Computed values

At the SevenNet-0+D3(BJ) (machine-learned potential) level, SiSbSe₃ in R3̄ shows a shear modulus (Hill average) of 11.98 GPa, a Young's modulus (Hill average) of 30.91 GPa, an elastic constant C11 of 57.56 GPa, an elastic constant C12 of 23.33 GPa, an elastic constant C13 of 11.74 GPa and an elastic constant C33 of 29.39 GPa.
At the HSE06 hybrid DFT level, ZrAuPdAl intermetallic in F4̄3m (remark: doubtful: it includes the strain energy of another functional's geometry) shows an energy of formation of -0.8 eV per atom.
At the r2SCAN meta-GGA level, Hg₂AuCu intermetallic in P4/mmm (remark: doubtful: the cell and its end members may not have kept one structure) shows an energy of mixing from Au3Cu and Hg3Cu in the Pm-3m structure of -0.770 meV/atom.
According to vdW-DF3-opt1, the lithium tin bromide Li₂SnBr₆ in R3̄ (pressure: 4 GPa) has a calculated band gap of 1.7 eV.
At the r2SCAN meta-GGA level, Sn2Si3C3 in Pm (+1% biaxial strain in the (100) plane, other dimensions held) shows a calculated band gap of 0.0 eV.
At the TM level, AuAsCO in P2₁/m shows a mean electron mass of 0.69 electron masses.
At the DFT-LDA level, the hafnium titanium carbide Hf₂TiC₂ in R3̄m shows a density of states within about 0.2 eV of the Fermi level of 0.390 states/eV per atom.
At the r2SCAN meta-GGA level, TiTaHfRu₃ intermetallic in P3m1 (fixed TiTaNbRu₃ cell) shows a mean distance to the nearest neighbour of 2.671 Å and a mean distance from the Hf site to its 14 nearest neighbours of 2.900 Å.
According to r2SCAN meta-GGA, Ba2MgIn3 in Cm has a lattice constant a of 12.29 Å, a lattice constant b of 5.234 Å, a lattice constant c of 8.632 Å, a density of 5.384 g/cm³, a mean distance to the nearest neighbour of 3.210 Å and a β of the conventional cell of 134.4 °.
At the GGA-PBEsol level, MgYZn2Ga in I-4m2 shows an elastic constant C33 of 113.5 GPa, an elastic constant C44 of 46.60 GPa, a Poisson's ratio (Hill average) of 0.276, a longitudinal speed of sound in a polycrystal of 4.738 km/s, a transverse speed of sound in a polycrystal of 2.636 km/s and an elastic Debye temperature of 329.0 K.
According to r2SCAN+D3(BJ), Mg2CdZn2O5 in I-4m2 has a calculated smallest direct gap of 1.573 eV.
At the r2SCAN meta-GGA level, Zr₂VFe₃ intermetallic in R3̄m (remark: doubtful) shows a lattice constant a of 5.096 Å, a lattice constant c of 12.30 Å, a density of 7.221 g/cm³, a mean distance to the nearest neighbour of 2.668 Å, a shortest distance from Fe to its first shell of neighbours of 2.523 Å and a longest distance from Fe to its first shell of neighbours of 2.974 Å.
According to GGA-PBEsol, CuYSTe in R3̄m has a volume of 23 Å³ per atom.
According to r2SCAN meta-GGA, stannite HgCu₂GeS₄ has a lowest optical phonon at the zone centre (negative if imaginary) of 44.50 cm⁻¹, a mean lattice thermal conductivity at 300 K of 1.966 W/(m K), a lattice thermal conductivity across the c axis at 300 K of 2.264 W/(m K) and a mean lattice thermal conductivity at 300 K with a single isotope of each element of 1.980 W/(m K).
As measured, unstrained BP (zinc blende, F-43m) has a highest zone-centre phonon of 794 cm⁻¹ (300 K, Raman scattering). At the r2SCAN meta-GGA level, wurtzite BP in P63mc (-1.6% uniaxial strain along [0001]) (remark: without LO-TO splitting) shows a top optical phonon of 833 cm⁻¹.
According to PBE0, AuCuInGaTe2Se2 in P1 has a volume of 27 Å³ per atom.